Q: What does SevenNet-l3i5 (machine-learned potential) give for orthorhombic Zr-Co-Zn-Hg compound Zr<sub>3</sub>Co<sub>3</sub>Zn<sub>2</sub>Hg (space group No. 38) (-4.5% biaxial strain in the (001) plane)?
A: The volume is 16 Å³ per atom.

Q: What does SOGGA11 give for trigonal tungsten cobalt palladium silicide (W<sub>2</sub>CoPd<sub>2</sub>Si<sub>4</sub>) (space group No. 156)?
A: The volume is 16 Å³ per atom.

Q: What does GAM give for tetragonal Ti-Ni-Cu compound TiNi<sub>5</sub>Cu<sub>2</sub> (space group No. 139) (-0.8% biaxial strain in the (001) plane)?
A: The volume is 12 Å³ per atom.

Q: What does PBEsol give for tetragonal Ru-Rh-Ni-Cu compound RuRhNi<sub>2</sub>Cu<sub>8</sub> (space group No. 139)?
A: The volume is 12 Å³ per atom.

Task: estimate the PBEsol result for monoclinic In<sub>2</sub>ZnSiO<sub>4</sub> (space group No. 12) (+1.5% biaxial strain in the (001) plane).
Answer: volume 12 Å³ per atom

Task: estimate the MACE-MPA-0 (machine-learned potential) result for monoclinic Co-In compound Co<sub>2</sub>In (space group No. 12).
Answer: volume 14 Å³ per atom

As measured, Cu3N (Pm-3m) has a volume of 13.87 Å³/atom (diffraction).
Q: What does LDA give for cubic copper nitride (Cu<sub>3</sub>N) (space group No. 221)?
A: The volume is 13 Å³ per atom.

Task: estimate the SevenNet-0 (machine-learned potential) result for Ti5RuFe4 (space group P4/mmm).
Answer: volume 13 Å³ per atom

Task: estimate the PET-MAD-S 1.6 (machine-learned potential) result for WGeO4 (space group P4/mmm).
Answer: volume 10 Å³ per atom

Task: estimate the r2SCAN result for orthorhombic Ag<sub>2</sub>BiSbSe<sub>4</sub> (space group No. 67).
Answer: volume 24 Å³ per atom

Q: What does CHGNet 0.3.0 (machine-learned potential) give for Ta2W5 (space group C2/m) (+2% biaxial strain in the (001) plane)?
A: The volume is 17 Å³ per atom.

Q: What does PBEsol give for tetragonal Rh-Cu-Al compound Rh<sub>4</sub>CuAl<sub>5</sub> (space group No. 123)?
A: The volume is 13 Å³ per atom.

Q: What does PBEsol give for orthorhombic barium gallium germanide (Ba<sub>3</sub>Ga<sub>2</sub>Ge<sub>2</sub>) (space group No. 71)?
A: The volume is 30 Å³ per atom.

Task: estimate the PBEsol result for NiCu3Al3 (space group R3m).
Answer: volume 13 Å³ per atom

Q: What does optPBE-vdW give for TiAu4 (space group I4/m) (+1% biaxial strain in the (001) plane)?
A: The volume is 18 Å³ per atom.

Q: What does r2SCAN+SOC give for rhombohedral Pb<sub>4</sub>MgS<sub>2</sub>Se<sub>3</sub> (space group No. 166)?
A: The volume is 26 Å³ per atom.

Task: estimate the SOGGA result for tetragonal calcium lutetium oxide (Ca<sub>2</sub>Lu<sub>2</sub>O<sub>5</sub>) (space group No. 123).
Answer: volume 15 Å³ per atom

Task: estimate the PBEsol result for tetragonal Cd-Al compound Cd<sub>5</sub>Al<sub>2</sub> (space group No. 139) (at 2.5 GPa).
Answer: volume 20 Å³ per atom

Q: What does PBEsol give for monoclinic Ge<sub>5</sub>Si<sub>7</sub>C<sub>4</sub> (space group No. 6)?
A: The volume is 15 Å³ per atom.

Task: estimate the r2SCAN result for tetragonal Fe-Sn compound Fe<sub>7</sub>Sn (space group No. 139).
Answer: volume 13 Å³ per atom

Task: estimate the HSE06 result for orthorhombic BaSrAl<sub>4</sub>Se<sub>4</sub>Te<sub>4</sub> (space group No. 21).
Answer: volume 32 Å³ per atom

Q: What does PET-OMat-S (machine-learned potential) give for Hg3Zn2S5 (space group I-4m2)?
A: The volume is 24 Å³ per atom.

Task: estimate the PET-OMat-S (machine-learned potential) result for tetragonal Zr<sub>2</sub>N<sub>2</sub>O (space group No. 139).
Answer: volume 18 Å³ per atom

Q: What does mBEEF give for rhombohedral sodium strontium arsenide (Na<sub>4</sub>SrAs<sub>2</sub>) (space group No. 166)?
A: The volume is 25 Å³ per atom.

Task: estimate the r2SCAN result for cubic barium palladium sulfide (Ba<sub>2</sub>PdS) (space group No. 227).
Answer: volume 34 Å³ per atom

Q: What does r2SCAN give for rhombohedral Ga<sub>3</sub>AsTe<sub>3</sub> (space group No. 160) (at 3 GPa)?
A: The volume is 27 Å³ per atom.

Q: What does PBEsol give for tetragonal copper thallium selenide (Cu<sub>2</sub>TlSe<sub>2</sub>) (space group No. 139)?
A: The volume is 20 Å³ per atom.

Q: What does HSE06 give for TiMo2Al2 (space group P4/mbm)?
A: The volume is 15 Å³ per atom.

Q: What does SevenNet-l3i5 (machine-learned potential) give for hexagonal barium gold germanide (BaAu<sub>2</sub>Ge) (space group No. 194)?
A: The volume is 27 Å³ per atom.

Q: What does HSE06 give for hexagonal Co-Cu compound CoCu<sub>15</sub> (space group No. 187)?
A: The volume is 12 Å³ per atom.

Q: What does PBEsol give for trigonal CdZn<sub>2</sub>Se<sub>2</sub>Te (space group No. 156)?
A: The volume is 26 Å³ per atom.

Task: estimate the PBEsol result for tetragonal zinc cadmium telluride (ZnCdTe<sub>2</sub>) (space group No. 115) (+1.5% uniaxial strain along [110]).
Answer: volume 31 Å³ per atom